Benchmark for C18H20N2NiO4 (P-1)

Volume: lab: 8.85 Å³/atom (100 K, diffraction) | calculated: r2SCAN+rVV10 8.44 Å³/atom